Q: What does SevenNet-0 (machine-learned potential) give for Cu2ScGaO4 [Imm2] (remark: without LO-TO splitting)?
A: The highest zone-center phonon is 715 cm-1.

Q: What does DFT-PBEsol give for V3PtSi4 [Pm]?
A: The density is 7.234 g/cm³, the mean distance to the nearest neighbour is 2.430 Å, the lattice constant a is 4.739 Å, the lattice constant b is 3.979 Å, the lattice constant c is 5.612 Å and the β of the conventional cell is 93.18 °.

Q: What does DFT-PBE give for V5Mn5Si6 [P31m] (remark: not the ground state)?
A: The volume is 12.5 Å³/atom.

Task: estimate the rev-vdW-DF2 result for AlBN2 [Pmmn].
Answer: volume 9.5 Å³/atom

Q: What does DFT-PBE give for HgZnSTe [P3m1]?
A: The theoretical band gap is 0.00 eV.

Task: estimate the GW (G0W0 from PBE) result for GaAlAs2 [R3m].
Answer: theoretical smallest direct gap 1.881 eV

Task: estimate the PBEsol+D3 result for a two-dimensional (2D) nanosheet of SrPbPBr (remark: doubtful).
Answer: electron affinity 4.58 eV

Q: What does PET-OMat-S (machine-learned potential) give for β-copper(I) chloride (+2% biaxial strain parallel to (0001))?
A: The volume is 20.1 Å³/atom.
Experimentally, unstrained CuCl (P63mc) has a volume of 21.25 Å³/atom (diffraction).

Q: What does PET-OMAD-S+D3(BJ) (machine-learned potential) give for Ba2TiSnO6 [P4/mmm] (+1% uniaxial strain parallel to [100])?
A: The energy relative to the unstrained cell is 1.085 meV/atom and the uniaxial stress, positive in tension is 2.635 GPa.

Q: What does rev-vdW-DF2 give for 3R-TaS2 [R3m] (at 2 GPa)?
A: The lowest optical phonon at the zone centre (negative if imaginary) is 232.7 cm⁻¹.

Task: estimate the DFT-PBE result for Hf3Zr3Al6C10 [P3m1] (+4.5% biaxial strain in the (11-20) plane).
Answer: density of states within about 0.4 eV of the Fermi level 0.101 states/eV per atom, energy relative to the unstrained cell 60.09 meV/atom and mean in-plane stress, positive in tension 16.36 GPa

Q: What does PET-MAD-S 1.6 (machine-learned potential) give for Ta4NbP5 [P-6m2] (remark: without LO-TO splitting)?
A: The highest zone-center phonon is 417 cm-1.